[r2SCAN] monoclinic N5NbZr5 (space group C2/m): average nearest-neighbor distance at the 6-coordinate Nb site = 2.271 Å
[SOGGA11] orthorhombic NiPd3Sb4Zr4 (space group Fmm2): DOS near E_F (about ±0.4 eV) = 0.779 states/eV per atom
[MACE-MPA-0+D3(BJ) (machine-learned potential)] orthorhombic C4H6I2N2Zn (space group Cmcm), 8 GPa (remark: doubtful: it relaxed to a cell whose proportions differ from the given one's by over 8%): volume = 12 Å³/atom [measured: C4H6I2N2Zn (Cmcm) at ambient pressure: volume 17.37 Å³/atom (220 K, diffraction)]
[GW (G₀W₀@r²SCAN)] cubic Ag3Bi4La3 (space group I-43d): computed band gap = 0.8 eV
[r2SCAN] rhombohedral PtRh4 (space group R-3m): DOS near E_F (about ±0.2 eV) = 1.299 states/eV per atom
[SevenNet-0 (machine-learned potential)] Hf2S3 (space group C2/m): ΔE_f = -1.6 eV per atom
[HSE06] La2FeAlO6 (space group P4/mmm): maximum local spin moment = 4.127 Bohr magnetons
[PBEsol] monoclinic Bi5Ir2O12 (space group C2/m): volume = 14 Å³/atom
[PBEsol] tetragonal In5MnYb (space group P4/mmm): volume = 22 Å³/atom
[r2SCAN] orthorhombic B4Cr3 (space group Immm): volume = 8 Å³/atom [measured: volume 8.20 Å³/atom (diffraction)]
[AM05] orthorhombic HfMg3Pt6Ti2 (space group Cmmm) (remark: doubtful: it includes the strain energy of another functional's geometry): ΔE_f = -0.9 eV per atom
[MACE-MPA-0 (machine-learned potential)] tetragonal Cr2Rh3 (space group I4/mmm): elastic constant C44 = 134.7 GPa, VRH Poisson's ratio = 0.251, polycrystalline longitudinal sound velocity = 5.896 km/s, polycrystalline shear wave velocity = 3.399 km/s, Debye characteristic temperature from elastic data = 472.7 K